formula & symmetry & method & average volume per atom [Å^3/atom] & expt. \\
\hline
LiMnS2 & C2/m & r2SCAN & 16.4 & - \\
RhTaO₄ & Imma & r2SCAN & 11.0 & - \\
K3MgNi2F9 & P4/mmm & r2SCAN+U & 12.8 & - \\
RbCu₄Se₄ & Cmmm & r2SCAN & 24.7 & - \\
Yb₂AsI & P6₃/mmc & r2SCAN & 29.1 & - \\
KNbI₃ & C2/m & r2SCAN+rVV10 & 34.0 & - \\
HfCoSn & F-43m & r2SCAN & 18.9 & - \\
VCr₂C₂ & Cmcm & r2SCAN & 9.5 & volume = 9.27 Å³/atom (diffraction) \\
Ba₂SbBr & Fm3̄m & r2SCAN+rVV10 & 35.8 & - \\
hexagonal lithium antimonide & - & r2SCAN & 19.7 & volume = 19.88 Å³/atom (diffraction) \\
NaCrOS & I41md & r2SCAN & 13.6 & - \\
LiBC & P63/mmc & r2SCAN+rVV10 & 7.5 & - \\